{"formula": "BeCdSn2P4", "sg": "I-4", "case": "V_Cd^0, at the Cd-rich extreme", "xc": "r2SCAN+rVV10", "defect formation enthalpy ΔH_f [eV]": 3.0}
{"formula": "Sr20BiAu7O32", "sg": "Fmm2", "case": "spin-restricted", "xc": "r2SCANh", "volume [Å³ per atom]": 15}
{"formula": "K3VO4", "sg": "I-42m", "xc": "HSE06", "computed VBM–CBM gap [eV]": 5.2}
{"formula": "Cu2GaAlTe4", "sg": "I-42m", "xc": "HSE06", "computed VBM–CBM gap [eV]": 1.1, "observed": "Cu2GaAlTe4 (alloy, I-42d): band gap 1.45 eV (nanostructure)"}
{"formula": "SrAl2Sb2O7", "sg": "R32", "xc": "r2SCAN+rVV10", "B_0 [GPa]": 67}
{"formula": "Co2AlSi2", "sg": "P-3m1", "xc": "PBEsol", "B_0 [GPa]": 193}
{"formula": "HgIn4Te3", "sg": "P2/c", "case": "(10-1) surface plane", "xc": "RPBE", "remark": "relaxed again to a volume 14% larger than its try's", "E_ads(H) from RPBE [eV]": 0.63, "OH adsorption energy using the revised PBE functional of Hammer, Hansen and Nørskov [eV]": 0.46, "DFT-RPBE adsorption energy of atomic hydrogen minus that of OH [eV]": 0.17}
{"formula": "Lu11Y12ZrO26(O2)11", "sg": "P1", "xc": "r2SCAN", "ΔH_f [eV per atom]": -3.2}
{"formula": "Ni5Rh4", "sg": "I4/mmm", "xc": "r2SCAN", "B_0 [GPa]": 225}
{"formula": "HfTiInN", "sg": "P-3m1", "xc": "r2SCAN+rVV10", "computed VBM–CBM gap [eV]": 0.0}
{"formula": "Ti3AlC4", "sg": "Pm-3m", "case": "(100) surface", "xc": "the study of adsorption in HSE06 (starting from r2SCAN's structures)", "HSE06-calculated sulfur adsorption energy ΔE_S [eV]": -1.71}
{"formula": "Ag16Cu8NiO4(PO4)7", "sg": "P1", "xc": "r2SCAN", "G-modulus [GPa]": 20, "elastic modulus (E) [GPa]": 56}